Simulation summary

HfTiSn (space group P63/mmc) / DFT-r2SCAN / mass density: 9.50 g/cm^3 / E_compound − E_competing phases: 156 meV atom⁻¹ / cohesive energy: 5.05 eV per atom / N(EF): 0.19 per eV per atom
BiTeI (space group P3m1, #156) / rev-vdW-DF2 / ΔEf: -0.35 eV per atom [expt.: formation enthalpy -82.58 kJ/mol (298 K, EMF data of Aliev and Babanly 2008)]